Computed values

## CaLi$_{2}$Si(110) surface in P4/mmm, 7.5 Å film
DFT (PBEsol) results
theoretical VBM–CBM gap: 0.00 eV

## scheelite HfGeO$_{4}$
HSE06@PBE results
theoretical VBM–CBM gap: 6.24 eV

## ramsdellite MnO2 in Pnma
DFT (PBE) results
remark: not the ground state
theoretical VBM–CBM gap: 0.64 eV
experiment: MnO2 (P42/mnm): band gap 0.26 eV (powder)

## GaCu$_{2}$ScO$_{4}$(11$\bar{2}$0) surface in P$\bar{3}$m1, 4.6 Å film
DFT (LDA) results
theoretical VBM–CBM gap: 0.77 eV

## GeSiN2O, (100) film, about 10 Å thick (on the ordered crystal's own axes)
DFT (PBEsol) results
theoretical VBM–CBM gap: 2.87 eV

## ordered W$_{0.5}$Mo$_{0.5}$O$_{3}$ in Amm2, freestanding sheet, 2 layers
DFT (PBE) results
theoretical VBM–CBM gap: 0.00 eV

## Hf2N2O in C2/m, (100) surface, 11.1 Å film
optB88-vdW results
theoretical VBM–CBM gap: 1.78 eV

## TaNb2C3 in I4/mmm, (001) surface, 20.2 Å film
DFT (r2SCAN) results
theoretical VBM–CBM gap: 0.00 eV

## Hf2ZrSe5Te in Cm
PBE+D3(BJ) results
theoretical VBM–CBM gap: 0.00 eV

## zinc-blende ZnO(110) surface, 4.9 Å film
PBE0@PBE results
theoretical VBM–CBM gap: 3.90 eV
experiment: bulk ZnO (zinc blende, F-43m): band gap 3.27 eV

## PtRu in P4/mmm
SCAN results
theoretical VBM–CBM gap: 0.00 eV

## Ag$_{2}$Li in P$\bar{3}$m1
SCAN results
theoretical VBM–CBM gap: 0.00 eV

## ordered GeS$_{0.5}$Se$_{0.5}$ in Pmc2$_{1}$, freestanding sheet, 3 layers
HSE06@PBE results
theoretical VBM–CBM gap: 1.49 eV
experiment: bulk GeS0.5Se0.5 (alloy, Pnma): band gap 1.38 eV (polarised absorption and photoreflectance)

## Fe4B3 in C2/c, (001) surface, 7.5 Å film
DFT (r2SCAN) results
theoretical VBM–CBM gap: 0.00 eV

## Ni$_{2}$CoSi$_{6}$(001) surface in Immm, 5.7 Å film
RPBE results
theoretical VBM–CBM gap: 0.00 eV

## In$_{2}$MgSe$_{4}$ in R$\bar{3}$m, freestanding sheet, 1 layer
r2SCAN+D4 results
theoretical VBM–CBM gap: 1.27 eV